Calculated properties

DFT (PBEsol) predicts that a Bi dopant on a Cd site in cubic Zn₃CdS₄ [P4̄3m] (1 in 4) (remark: doubtful: the moment doesn't fit the electron count, so bands are partly filled on this k-mesh) has a calculated maximum bandgap in the neighbourhood of the Fermi energy of 1.523 eV and a calculated energy gap between occupied and unoccupied states of 0.000 eV. When Cd0.25Zn0.75S (alloy, P63mc) is measured, the band gap is 3.2 eV (film, optical absorption).
hybrid DFT (HSE06) gives a neutral Ag vacancy in YAgF4 [R-3m] (24-atom cell) a calculated maximum bandgap in the neighbourhood of the Fermi energy of 4.105 eV, a calculated energy gap between occupied and unoccupied states of 0.159 eV, a M_tot per cell of 1 Bohr magnetons and a maximum local spin moment of 0.241 Bohr magnetons.
PBE0@PBE predicts that a neutral Te-on-S antisite in tetragonal Na₂Cs₂TeS [P4mm] (24-atom cell) has a calculated maximum bandgap in the neighbourhood of the Fermi energy of 3.570 eV and a calculated energy gap between occupied and unoccupied states of 3.570 eV.
B3LYP gives orthorhombic PbSnO₃ (lead metastannate) [Cmcm] a calculated maximum bandgap in the neighbourhood of the Fermi energy of 3.622 eV and a calculated energy gap between occupied and unoccupied states of 3.622 eV. In experiments on PbSnO3 (Fd-3m), the band gap is 2.8 eV (powder, UV-vis diffuse reflectance).
PW91 gives hexagonal SiGe₃ [P6̄m2] a calculated maximum bandgap in the neighbourhood of the Fermi energy of 0.268 eV and a calculated energy gap between occupied and unoccupied states of 0.268 eV.
PBE0 predicts that K2TaNbO6 [P4/mmm] has a calculated maximum bandgap in the neighbourhood of the Fermi energy of 3.811 eV and a calculated energy gap between occupied and unoccupied states of 3.811 eV. As measured, KTa0.5Nb0.5O3 (alloy) has a band gap of 3.6 eV.
DFT (r2SCAN) gives a F dopant on an O site in β-cristobalite silica [I4̄2d] (1 in 16) a calculated maximum bandgap in the neighbourhood of the Fermi energy of 5.525 eV and a calculated energy gap between occupied and unoccupied states of 0.000 eV. Experimentally, undoped SiO2 (amorphous, fused silica) has a band gap of 9.0 eV (298 K).
HSE06@PBE gives elpasolite AlLiNa₂H₆ a calculated maximum bandgap in the neighbourhood of the Fermi energy of 3.801 eV and a calculated energy gap between occupied and unoccupied states of 3.801 eV.
DFT (PBE) predicts that Al substituting for Si in ZnSiO3 [R32] (12.5% Al) has a calculated maximum bandgap in the neighbourhood of the Fermi energy of 3.410 eV and a calculated energy gap between occupied and unoccupied states of 0.000 eV.
r²SCAN+rVV10 predicts that Cl substituting for S in Li5CuO2S [P4/mmm] (1 in 4) (remark: doubtful: the moment doesn't fit the electron count, so bands are partly filled on this k-mesh) has a calculated maximum bandgap in the neighbourhood of the Fermi energy of 1.875 eV and a calculated energy gap between occupied and unoccupied states of 0.000 eV.
rev-vdW-DF2 predicts that a neutral missing Se atom (site 2 of 4) in orthorhombic Mo₃WSe₈ [Pmm2] (24-atom cell) has a calculated maximum bandgap in the neighbourhood of the Fermi energy of 0.270 eV and a calculated energy gap between occupied and unoccupied states of 0.270 eV.
DFT (PBE) gives a H dopant on an O site in cuprite cuprous oxide (1 in 8) a calculated maximum bandgap in the neighbourhood of the Fermi energy of 0.728 eV and a calculated energy gap between occupied and unoccupied states of 0.000 eV. In the lab, undoped Cu2O (Pn-3m) shows a band gap of 2.0 eV (0 K).
PW91 gives ferroelectric orthorhombic hafnium oxide a calculated maximum bandgap in the neighbourhood of the Fermi energy of 4.273 eV and a calculated energy gap between occupied and unoccupied states of 4.273 eV. When HfO2 (phase not stated) is measured, the band gap is 5.68 eV (approximate value).
HSE06@PBE predicts that L-antimony(III) oxyfluoride has a calculated maximum bandgap in the neighbourhood of the Fermi energy of 4.223 eV and a calculated energy gap between occupied and unoccupied states of 4.223 eV.
PBE0 predicts that monoclinic KFeCl₄ (potassium tetrachloroferrate(III)) [P2₁/c] has a calculated maximum bandgap in the neighbourhood of the Fermi energy of 4.366 eV, a calculated energy gap between occupied and unoccupied states of 4.366 eV and a maximum local spin moment of 4.017 Bohr magnetons.
DFT (PBEsol) gives CdHgZn3S5 [R3m] a calculated maximum bandgap in the neighbourhood of the Fermi energy of 0.717 eV and a calculated energy gap between occupied and unoccupied states of 0.717 eV.
DFT (PBE) gives Cl substituting for O (site 2 of 5) in TaNbO5 [Pm] (10% Cl) a calculated maximum bandgap in the neighbourhood of the Fermi energy of 2.182 eV and a calculated energy gap between occupied and unoccupied states of 0.000 eV.
DFT (PBE) gives a neutral O interstitial in ZnO (zinc oxide) (36-atom cell) a calculated maximum bandgap in the neighbourhood of the Fermi energy of 0.560 eV and a calculated energy gap between occupied and unoccupied states of 0.560 eV. Experimentally, undoped ZnO (P63mc) has a band gap of 3.2 eV (bulk).
hybrid DFT (HSE06) predicts that a Br dopant on a Cl site in cubic CaCl₂ (calcium chloride) [Fm3̄m] (1 in 32) has a calculated maximum bandgap in the neighbourhood of the Fermi energy of 6.209 eV and a calculated energy gap between occupied and unoccupied states of 6.209 eV. As measured, undoped CaCl2 (Pnnm) has a band gap of 10.5 eV (single crystal, XPS and quantum yield).
hybrid DFT (HSE06) predicts that a C dopant on a N site (next to 4 Ga) in hexagonal Ga₂InN₃ [P6₃mc] (5.56% C) has a calculated maximum bandgap in the neighbourhood of the Fermi energy of 1.512 eV and a calculated energy gap between occupied and unoccupied states of 0.000 eV.
DFT (PBEsol) predicts that a neutral As-on-B antisite in rhombohedral GaBAs₂ [R3m] (28-atom cell) has a calculated maximum bandgap in the neighbourhood of the Fermi energy of 0.371 eV and a calculated energy gap between occupied and unoccupied states of 0.371 eV.
DFT (r2SCAN) predicts that a neutral missing P atom (site 3 of 3) in orthorhombic NaGe₃P₃ [Pmc2₁] (28-atom cell) (remark: doubtful: the cell, or its vacuum, may be too small for this result) has a calculated maximum bandgap in the neighbourhood of the Fermi energy of 0.851 eV and a calculated energy gap between occupied and unoccupied states of 0.310 eV. Measurements on undoped NaGe3P3 (Pmc21) find an optical gap of 2.06 eV (at an unstated temperature, by diffuse reflectance).
MS2 gives orthorhombic SnSi₃O₈ [Cmmm] a calculated maximum bandgap in the neighbourhood of the Fermi energy of 4.019 eV and a calculated energy gap between occupied and unoccupied states of 4.019 eV.
rVV10 predicts that a neutral missing Ge atom in orthorhombic SnGeSe₂ [Pmc2₁] (32-atom cell) has a calculated maximum bandgap in the neighbourhood of the Fermi energy of 0.549 eV and a calculated energy gap between occupied and unoccupied states of 0.000 eV.